First-principles data

VO(AsO4) (Pnma) by r2SCAN+U → volume per atom 13 Å^3/atom [observed: VO(AsO4) (P21/c): volume = 11.92 Å³/atom (298 K, diffraction)]
Li₁₉Cu₂Zn₃Si₈ (P-6m2, #187) by r²SCAN → ΔH_f -0.2 eV atom⁻¹
C49 HfSi2 (Cmcm) by Meep, on r2SCAN+D4 → WGP ER (λ = 365 nm) 42.4 dB, pass-axis transmittance of the wire grid at 365 nm 62 %
rock-salt ScBi (Fm-3m) by r²SCAN → volume per atom 27 Å^3/atom
CsTl₂CuTiTe₄ (P2₁2₁2₁, #19) by GGA-PBEsol → volume per atom 34 Å^3/atom
Cu₂HgSiTe₃Se (Cm, #8) by HSE → calculated bandgap energy 0.7 eV
BAsO₃ (P2₁2₁2₁, #19) by HSE06+D3 → ΔH_f -1.8 eV atom⁻¹
Lu₂ScO₃ (Pmmn, #59) by r²SCAN → K_0 128 GPa
MnNi₂ (I4₁/amd, #141) by r²SCAN → shear modulus 85 GPa, tensile modulus 220 GPa
TlNbO₂F₂ (Pc, #7) by r2SCAN+rVV10 (remark: without LO-TO splitting) → top zone-centre optical mode 929 1/cm
Ca2Al2GeO7 (P-421m), gap: G0W0 by the Bethe-Salpeter equation (on r2SCAN's bands) → S_1 exciton binding energy (BSE) 0.735 eV, splitting between the lowest singlet and the lowest bright exciton 0.000 meV, splitting between the lowest singlet and the first non-dark singlet 0.000 meV, total oscillator strength per unit volume of the lowest-energy bright exciton 2.38 per nm³, lowest bright exciton oscillator strength for optimally polarised light 3.6 per nm³, exciton singlet–triplet splitting 147.6 meV
ordered Zr₀.₇₅Ti₀.₂₅O₂ (012) surface (P2₁/c, #14) by r2SCAN+rVV10 → surface energy γ 1.6 J m-2
NbRuB (Pmma, #51) by r²SCAN → volume per atom 12 Å^3/atom
SiPF₇ (01-1) surface (P1, #1) by r2SCAN+rVV10 → surface energy γ 0.1 J m-2
V₂Mo₃H (105) surface (I-4m2, #119) by GGA-PBEsol → surface energy γ 2.8 J m-2
LaTeCl (P4/nmm, #129) by an optimally tuned hybrid (PBE-based) → tuned fraction of short-range exact exchange 31.8 %, Wannier spread Ω of the orbital used for tuning 3.54 Å²